tetragonal IPZn$_2$ (space group I$\bar{4}$2d, No. 122)
functional: r2SCAN+rVV10
hole effective mass in the ab plane: 0.56 m0
hole effective mass along the c axis: 0.73 m0

orthorhombic FeNi$_4$Pt (space group Cmmm, No. 65)
functional: DFT-r2SCAN
compression modulus: 216 GPa

tetragonal Cl$_2$Cu$_3$O$_4$Ra$_2$ (space group I4/mmm, No. 139)
functional: DFT-r2SCAN
atomic volume: 20.8 Å³/atom

orthorhombic C$_{12}$H$_{12}$CoN$_{10}$O$_2$ (space group Aea2, No. 41)
functional: r2SCAN+rVV10
spin splitting between the valence band edges: 0.19 eV
CBM offset between the two spin channels: 0.67 eV

tetragonal AgCu$_3$F$_{12}$Rb$_4$ (space group I4/mmm, No. 139)
functional: r2SCAN shifted to the HSE06 gap
ordinary refractive index at 589 nm: 1.03
refractive index n$_c$ at 589 nm: 1.34

monoclinic AuCa$_2$P$_2$ (space group C2/m, No. 12)
functional: DFT-r2SCAN
E$_{form}$: -1.04 eV/atom

monoclinic Ba$_5$Mg$_2$Sr$_5$ (space group C2/m, No. 12)
functional: DFT-r2SCAN
barium 5d density of states at the Fermi energy per eV per barium atom: 1.27
strontium 4d density of states at the Fermi energy per eV per strontium atom: 0.88

Ca2Nb2O7 (space group P-1)
functional: DFT-r2SCAN
E$_{form}$: -3.14 eV/atom
measured: Ca2Nb2O7 (P21): formation enthalpy -3346 kJ/mol (298.15 K)